Calculated properties

formula	space group	system	theory	remark	result	expt.
As2S3	P21/c	(010) surface	HSE06, as a correction to r²SCAN+rVV10	-	E_vac − E_VBM (HSE06) 6.13 eV; E_vac − E_CBM (HSE06, most stable face) 3.62 eV	-
CaGeN2	I-42d	-	r²SCAN	-	calculated minimum direct band gap 3.30 eV	-
Pr4Mg5Ge6	Cmc21	-	r²SCAN	-	E_form -0.72 eV atom⁻¹	-
ordered Hf0.5Zr0.5O2	P21/c	-	r²SCAN	-	bulk modulus B0 198 GPa	-
Zr6CN2	P-31m	-	r²SCAN	-	E_form -1.13 eV atom⁻¹	-
In4SnSe8	I-4	-	r²SCAN+rVV10	-	shear elastic modulus 15 GPa; Young's modulus 39 GPa	-
Pb15VS48	P1	(010) surface	r²SCAN+rVV10	-	surface energy 0.27 J/m²	-
TiRh	P4/mmm	-	r²SCAN+rVV10	-	mean atomic volume 14.6 Å³/atom	volume 14.60 Å³/atom (diffraction)
Ba4ZrO6	I4/mmm	-	r²SCAN	-	shear elastic modulus 48 GPa; Young's modulus 123 GPa	-
TiP2Se6	R3	-	r²SCAN+rVV10	-	exfoliation energy 15.7 meV/Å^2; exfoliation energy E_exf (dispersion term omitted) 3.1 meV/Å^2	-
tetradymite-type Sb2Te2Se	R-3m	-	r²SCAN+rVV10	-	magnetic moment 0.00 μ_B/atom	-
PdSe	P63/mmc	-	r²SCAN+rVV10	-	shear elastic modulus 8 GPa; Young's modulus 25 GPa	-
Ti3ZnN	Cmcm	-	RPBE	−0.92 eV on another face	H adsorption energy (RPBE) -0.576 eV	-
Zn3Al2SeS5	R3	bands: hse06, direction: fastest, kelvin: 300, field: 100, length: 50	ensemble Monte Carlo (on r²SCAN's valleys corrected by HSE06)	-	peak electron drift velocity 1.49 10⁷ cm/s; field required for 90% of maximum electron velocity 63 kV/cm; electric field at peak electron drift velocity 84 kV/cm; electron drift velocity reduction from E_peak to 2E_peak 30 %; electron drift velocity at 100 kV/cm 1.44 10⁷ cm/s; average energy per electron in an electric field of 100 kV/cm 0.263 eV	-
Ba3U2N6	I4/mmm	-	r²SCAN	-	shear elastic modulus 49 GPa; Young's modulus 124 GPa	-
PdSnS	P213	-	r²SCAN+rVV10	-	E_form -0.57 eV atom⁻¹	-
SrAu3In3	Pmmn	-	r²SCAN	-	ρ 10.35 g/cc; energy above the lowest-energy combination of other phases -19 meV atom⁻¹; cohesive energy 3.31 eV atom⁻¹; total DOS at the Fermi energy 0.34 per eV per atom	-
Mn3Fe3Cu2	Pmmm	-	r²SCAN	-	mean atomic volume 12.6 Å³/atom	-
Mn2Fe3Al3	Cm	-	r²SCAN	-	ρ 5.70 g/cc; energy above the lowest-energy combination of other phases 65 meV atom⁻¹; cohesive energy 4.10 eV atom⁻¹; total DOS at the Fermi energy 0.50 per eV per atom	-
BaPtAs	P213	-	r²SCAN	-	bulk modulus B0 77 GPa	-
Ag2InAlTe2Se2	C2	-	r²SCAN+rVV10	-	E_form -0.47 eV atom⁻¹	-
AgMg2InSe4	Cm	interstitial S	the study of a defect (r²SCAN+rVV10, against HSE06's band edges)	-	defect formation energy at mid-gap under the most favorable growth conditions 1.56 eV; formation energy of the interstitial with the Fermi level at midgap, referenced to the pure element 1.05 eV	-
BaLaAuS3	Pnma	-	HSE06	-	calculated Eg 2.67 eV	-
YCu2ScTe4	P2/m	-	HSE06	-	calculated Eg 0.93 eV	-
Zr3Ta2Ga3	P63/mcm	-	r²SCAN	-	bulk modulus B0 145 GPa	-
Sc3TiO (100) surface	Pm-3m	-	r²SCAN+rVV10	-	surface energy 1.49 J/m²	-
MgPtSi	Pnma	(010) surface	RPA, on RPBE's structures	-	hydrogen adsorption energy in the random phase approximation -0.35 eV; RPA adsorption energy of CO -0.54 eV; RPA adsorption energy of H relative to that of CO 0.19 eV	-
CdZn2Se3	Cc	-	r²SCAN	-	mean atomic volume 24.6 Å³/atom	-
Zr2VRe3 (0001) surface	P63/mmc	-	r²SCAN	-	surface energy 2.86 J/m²	-
Ti15OsS32	C2/m	-	r²SCANh	the magnetic order is undecided	site magnetic moment (max.) 1.04 μ_B; spontaneous magnetization 0.02 T	-
VAs	P63/mmc	-	r²SCAN+rVV10	-	bulk modulus B0 112 GPa	-
Y2Mo3O12 (010) surface	C2/c	-	the study of adsorption in HSE06+D4 (starting from r²SCAN's structures)	-	hydrogen adsorption energy E_ads at the HSE06-D4 level -0.24 eV	-